Calculations on Hf4TaNbC6 in No. 12 with HISS yield a calculated band gap of 0.00 eV.

With HISS, we obtain for TiAu2Zn in No. 123 a calculated band gap of 0.00 eV.

With DFT-HSE06, we obtain for Cu2ZrP2 in P-3m1 (+4.5% uniaxial strain along [0001]) a calculated band gap of 0.00 eV.

Calculations on SnGe5S2Te4 in Cm (-2% uniaxial strain along [100]) with DFT-HSE06 (remark: doubtful: the cells may differ in a second way, such as a distortion that only some of them made, so their differences needn't come from the stated change) yield a calculated band gap of 0.51 eV.

With RS-DDH, we obtain for Na2RaSnSe4 in No. 121 a calculated band gap of 3.18 eV.

Calculations on Y4CSeS2 in No. 10 with HISS yield a calculated band gap of 0.00 eV.

With HISS, we obtain for Fe2Si in No. 164 (-0.5% biaxial strain in the (0001) plane) a calculated band gap of 0.00 eV.

With DFT-r2SCAN, we obtain for LaGaSi in No. 12 a calculated band gap of 0.00 eV.

Calculations on WC-type ZrTe (+0.75% uniaxial strain along [11-20]) with WC yield a calculated band gap of 0.00 eV.

With DFT-r2SCAN, we obtain for Na2CuGaF6 in C2/m a calculated band gap of 2.78 eV.

With sX-LDA, we obtain for SrPtZn in P4/nmm a calculated band gap of 0.00 eV.

With DD-RSH-CAM, we obtain for In5P3As2 in No. 5 a calculated band gap of 0.91 eV. When In5P3As2 (alloy, F-43m) is measured, the band gap is 0.93 eV (film, 4 K, photoluminescence).

With mBEEF, we obtain for ZrPdAg in No. 107 a calculated band gap of 0.00 eV.

Calculations on Ti2VC2Si in P-6m2 with DFT-HSE06 yield a calculated band gap of 0.00 eV.

With DFT-HSE06, we obtain for SbInS3 in No. 11 a calculated band gap of 1.32 eV.

Calculations on Rh7Pt in Fm-3m with DFT-r2SCAN yield a calculated band gap of 0.00 eV.